{"compound": "Cs3Tl3HgBr8", "space_group": "R-3m", "method": "r2SCAN+rVV10", "V/N [A^3/atom]": 42}
{"compound": "KSrOsO₄", "space_group": "I4mm", "method": "r2SCAN", "V/N [A^3/atom]": 14}
{"compound": "SrAu₄Ge₂", "space_group": "C2/m", "method": "r2SCAN", "V/N [A^3/atom]": 22}
{"compound": "Cs₃KHg₂F₉", "space_group": "P3̄m1", "method": "r2SCAN", "V/N [A^3/atom]": 20}
{"compound": "Ag₃CuSe₃", "space_group": "C2/m", "method": "r2SCAN", "V/N [A^3/atom]": 21}
{"compound": "CuAg₈", "space_group": "Immm", "method": "r2SCAN", "V/N [A^3/atom]": 17}
{"compound": "ScZrZn₆", "space_group": "P6̄m2", "method": "r2SCAN", "V/N [A^3/atom]": 16}
{"compound": "Li₅BrO₆", "space_group": "C2/m", "method": "r2SCAN", "V/N [A^3/atom]": 8}
{"compound": "BaRuAgP", "space_group": "P4/nmm", "method": "r2SCAN", "V/N [A^3/atom]": 23}
{"compound": "rubidium copper trichloride (RbCuCl₃)", "space_group": "C2/c", "method": "r2SCAN+U+rVV10", "V/N [A^3/atom]": 25, "experiment": "RbCuCl3 (Pbcn): volume 25.63 Å³/atom (diffraction)"}
{"compound": "La₅InSi₂", "space_group": "I4/mcm", "method": "r2SCAN", "V/N [A^3/atom]": 31}
{"compound": "K₃NaBe₂H₈", "space_group": "P3̄m1", "method": "r2SCAN", "V/N [A^3/atom]": 14}
{"compound": "Pd₈BiTe₂", "space_group": "Cm", "method": "r2SCAN", "V/N [A^3/atom]": 18}
{"compound": "Sc2Zr2Co2In5", "space_group": "P2/m", "method": "r2SCAN", "V/N [A^3/atom]": 20}
{"compound": "Ra₃OsO₆", "space_group": "I4/m", "method": "r2SCAN", "V/N [A^3/atom]": 18}
{"compound": "Ca₄Pd₃Zn", "space_group": "Pmm2", "method": "r2SCAN", "V/N [A^3/atom]": 24}
{"compound": "Ba2Pd2Sn", "space_group": "Fdd2", "method": "r2SCAN", "V/N [A^3/atom]": 29}
{"compound": "Ta₅VW₄", "space_group": "P4/mmm", "method": "r2SCAN", "V/N [A^3/atom]": 17}
{"compound": "LaMg₂Pd₄Zn", "space_group": "R3̄m", "method": "r2SCAN", "V/N [A^3/atom]": 18}
{"compound": "Y₂TaC₂", "space_group": "C2/c", "method": "r2SCAN", "V/N [A^3/atom]": 17}
{"compound": "Li₃CeU₃Se₈", "space_group": "R3̄m", "method": "r2SCAN+rVV10", "V/N [A^3/atom]": 26}
{"compound": "Sr₂Pd₄AgIn₃", "space_group": "P4̄m2", "method": "r2SCAN", "V/N [A^3/atom]": 23}
{"compound": "LiPbGaF₆", "space_group": "P312", "method": "r2SCAN", "V/N [A^3/atom]": 14}
{"compound": "Zr₂Be₂Tl", "space_group": "Cmmm", "method": "r2SCAN", "V/N [A^3/atom]": 17}